Calculated properties

MnFeIr2 in Cmcm
functional: r2SCAN
bulk modulus: 215 GPa

BeGaAlSiN4 in I-4
functional: r2SCAN
magnetic moment: 0.00 μB/atom

Bi2Cd3OF10 in Pm
functional: r2SCAN+rVV10
density: 7.39 g/cm³
energy above competing phases: 86 meV/atom
cohesive energy: 3.69 eV/atom

SnICl in Pca21, (210) face
functional: r2SCAN+rVV10
surface energy: 0.19 J/m2

MgBeSi2O3N2 in P63/mmc
functional: r2SCAN
volume: 9.7 Å³/atom

NdOs4P12 in Im-3
functional: r2SCAN
formation energy: -0.68 eV/atom

Co3Ge4 in C2/m
functional: r2SCAN
volume: 14.0 Å³/atom

zinc aluminate spinel in Fd-3m
functional: HSE06
calculated least direct gap: 6.05 eV

Ni3In2Sb in Cmcm, (021) face
functional: the study of adsorption in HSE06+D4 (starting from r2SCAN's structures)
adsorption energy of H by HSE06+D4: -0.49 eV
adsorption energy of S by HSE06+D4: -1.28 eV
adsorption energy of H less that of S by HSE06+D4: 0.79 eV

IrPt2 in P-3m1
functional: r2SCAN
density: 21.61 g/cm³
cohesive energy: 6.10 eV/atom
states at Fermi level: 1.459 per eV per atom

Ni2VRe2AsO14 in P-31c
functional: r2SCAN+U+rVV10
bulk modulus: 68 GPa

Cu3Al4O8 in P21/c, (10-1) face
functional: r2SCAN+U
work function: 6.04 eV

Y3BiN2 in Immm
functional: r2SCAN
density: 6.81 g/cm³
cohesive energy: 5.63 eV/atom
states at Fermi level: 0.013 per eV per atom

YN (yttrium nitride) in Cmmm
functional: r2SCAN
magnetic moment: 0.00 μB/atom

Mg2As2O7 (magnesium pyroarsenate) in C2/c
functional: r2SCAN
density: 3.96 g/cm³
energy above competing phases: -4 meV/atom
cohesive energy: 4.69 eV/atom
expt.: Mg2As2O7 (thortveitite type, C2/m): density = 3.982 g/cm³ (directly measured density)

forsterite (magnesium orthosilicate), (010) face
functional: r2SCAN
surface energy: 1.20 J/m2

HgIn15O24 in P2/c
functional: r2SCAN
volume: 13.2 Å³/atom

TlCaVO5 in C2/c
functional: r2SCAN
magnetic moment: 0.00 μB/atom

Rb2SrSb4O12 in R-3
functional: r2SCAN+rVV10
magnetic moment: 0.00 μB/atom

Ag4PbMg13In2Te20 in I-4
functional: r2SCAN+rVV10
energy above competing phases: 40 meV/atom

MgZnO2 in P4/nmm
functional: r2SCAN
magnetic moment: 0.00 μB/atom

ScPtAl in Imma
functional: r2SCAN
volume: 16.9 Å³/atom

Pd2ZnAl in Fm-3m, (110) face
functional: r2SCAN
work function: 4.81 eV

β-boron suboxide
functional: r2SCAN
volume: 7.3 Å³/atom
expt.: B6O (R-3m): volume = 7.37 Å³/atom (diffraction)

alpha-gallium nitride
functional: r2SCAN
volume: 11.4 Å³/atom
expt.: volume = 11.52 Å³/atom (diffraction)

Se3O4 in R-3
functional: HSE06
calculated least direct gap: 3.40 eV
calculated band gap with spin-orbit coupling: 3.21 eV

Ti4Ir2C3 in P-3m1
functional: r2SCAN
magnetic moment: 0.00 μB/atom

Ir4Zn2Al3 in I4/mmm
functional: r2SCAN
volume: 13.4 Å³/atom

CuAl2PS2 in I-4m2
functional: r2SCAN
volume: 19.0 Å³/atom

CeTbSe3 in Pnma
functional: r2SCAN
formation energy: -2.23 eV/atom

NiTiF8 in Pnma
functional: r2SCAN+rVV10
volume: 11.4 Å³/atom

Ag8CuMg15Ga7SnS32 in P1
functional: HSEsol
calculated band gap: 2.13 eV